DFT results

With PET-MAD-S 1.6 (machine-learned potential), we obtain for BeZnSeTe (space group Pmm2) an average volume per atom of 22.6 A^3/atom.
With DFT-HSE06, we obtain for LuSc3B8 (space group P6/mmm) an average volume per atom of 10.3 A^3/atom.
With DFT-r2SCAN, we obtain for K3AgBr2 (space group I4/mmm) an average volume per atom of 37.7 A^3/atom.
With DFT-r2SCAN, we obtain for ordered Zr0.5Ti0.5B2 (space group P6/mmm) (1:1 superlattice) an average volume per atom of 9.4 A^3/atom.
With TM, we obtain for BaGeP2S8 (space group C2/m) an average volume per atom of 22.8 A^3/atom.
Calculations on Nb5Mn (space group Cmmm) with r²SCAN+rVV10 yield an average volume per atom of 16.6 A^3/atom.
In the lab, SnSe (Fm-3m) shows a volume of 27.27 Å³/atom (diffraction). Calculations on tin(II) selenide (space group I4/m) with DFT (LDA) yield an average volume per atom of 30.3 A^3/atom.
Calculations on Nb3Mo2WB6 (space group C2) with MS0 yield an average volume per atom of 10.7 A^3/atom.
With PET-MAD-S 1.6 (machine-learned potential), we obtain for ordered Mg0.25Cd0.75Te0.5S0.5 (space group Fmm2) an average volume per atom of 29.4 A^3/atom.
Calculations on LuScTe2BrCl (space group Pmm2) with SevenNet-l3i5+D3(BJ) (machine-learned potential) yield an average volume per atom of 30.3 A^3/atom.
Calculations on HfSnSSe3 (space group P3m1) (P = 4 GPa) with r²SCAN+D3(BJ) yield an average volume per atom of 22.6 A^3/atom.
With PET-OMat-S (machine-learned potential), we obtain for Lu3HfPd4 (space group Cm) an average volume per atom of 20.4 A^3/atom.
With DFT-r2SCAN, we obtain for Si3C (space group P63mc) an average volume per atom of 14.7 A^3/atom.
With DFT-PBEsol, we obtain for ordered K0.5Na0.5Mg0.25Zn0.75P (space group Fmm2) ([100] axis strained uniaxially by +2%) an average volume per atom of 21.3 A^3/atom.
With DFT-PBEsol, we obtain for PdAl2 (space group Fm-3m) an average volume per atom of 17.0 A^3/atom.
Measurements on unstrained SnO2 (P42/mnm) find a volume of 11.92 Å³/atom (diffraction). Calculations on α-PbO2-type stannic oxide (space group Pbcn) (under biaxial strain of +1.6% in the (001) plane) with DFT-PBEsol yield an average volume per atom of 12.2 A^3/atom.
With DFT-r2SCAN, we obtain for Ta3TiCN3 (space group P4mm) an average volume per atom of 10.5 A^3/atom.
With PET-OMAD-S (machine-learned potential), we obtain for ordered CaGa1.5Al0.5 (space group Cm) an average volume per atom of 20.7 A^3/atom.
As measured, ScRu (Pm-3m) has a volume of 16.43 Å³/atom (diffraction). Calculations on B2 ScRu (space group Pm-3m) with DFT-PBEsol yield an average volume per atom of 15.9 A^3/atom.
Calculations on Ba3GeO (space group Imma) with DFT-PBEsol yield an average volume per atom of 29.7 A^3/atom.
In the lab, InCuO2 (R-3m) shows a volume of 13.60 Å³/atom (diffraction). Calculations on delafossite InCuO2 with DFT-PBEsol yield an average volume per atom of 13.7 A^3/atom.
Calculations on YAgSn2S4 (space group P2/m) ([001] axis strained uniaxially by +1%) with PET-OMat-S (machine-learned potential) yield an average volume per atom of 23.4 A^3/atom.
With DFT-r2SCAN, we obtain for ordered Mg0.25Cd0.5Zn0.25O (space group R3m) an average volume per atom of 13.9 A^3/atom.
Calculations on Ca4S3Se (space group P4/mmm) (at 1.5 GPa) with PET-MAD-S 1.6 (machine-learned potential) yield an average volume per atom of 23.4 A^3/atom.
Calculations on ordered Sn0.5Ge1.5C (space group P3m1) (P = 7.5 GPa) with DFT-PBEsol yield an average volume per atom of 15.8 A^3/atom.
With DFT-HSE06, we obtain for AuAlS2 (space group I-42d) an average volume per atom of 20.9 A^3/atom.
With PET-OMat-S (machine-learned potential), we obtain for ordered Hf1.5Zr0.5Sn (space group P-4m2) (under biaxial strain of -1.5% in the (001) plane) an average volume per atom of 22.4 A^3/atom.
Calculations on CsScBiH (space group P3m1) with DFT-PBEsol yield an average volume per atom of 33.4 A^3/atom.
With PET-OMat-S (machine-learned potential), we obtain for VNb4 (space group C2/m) an average volume per atom of 17.4 A^3/atom.
Calculations on Pb3Sn2S3Se2 (space group R3m) with PET-MAD-S 1.6 (machine-learned potential) yield an average volume per atom of 27.1 A^3/atom.
With DFT-r2SCAN, we obtain for Rb2TlI3 (space group Immm) an average volume per atom of 48.3 A^3/atom.
Calculations on LiRh2Ga (space group Fm-3m) with DFT-HSE06 yield an average volume per atom of 12.7 A^3/atom.